DFT results

- CoCuSbP (space group P3m1), (11-20) plane strained biaxially by -1%: r²SCAN volume 15 Å³/atom
- LaBi2 (space group Cmce), (010) plane strained biaxially by +1%: GGA-PBEsol volume 32 Å³/atom
- AlB3N2Sb2 (space group P3m1): rev-vdW-DF2 volume 15 Å³/atom
- Li2AgSb (space group Fm-3m): GGA-PBEsol volume 17 Å³/atom [experiment: Li2AgSb (F-43m): volume 17.83 Å³/atom (diffraction)]
- Cd4S2SeTe (space group Cm): SevenNet-0 (machine-learned potential) volume 29 Å³/atom
- Pb2SSe (space group Pmm2): GGA-PBE volume 29 Å³/atom
- Li9P2N (space group R-3m), +3% biaxial strain in the (10-10) plane: GGA-PBEsol volume 17 Å³/atom
- CdZn5STe5 (space group P3m1): Stillinger-Weber (force field) volume 28 Å³/atom
- Cd3PAs (space group P-6m2): PBE+D3 volume 26 Å³/atom
- Mg10Al3Cd (space group Cm): GGA-PBE volume 22 Å³/atom
- SnMgO2 (space group P21/m), -1.5% biaxial strain in the (001) plane: GGA-PBEsol volume 16 Å³/atom
- ZnTlGaO4 (space group R3m), ε_[11-20] = +2%, uniaxial: GGA-PBE volume 13 Å³/atom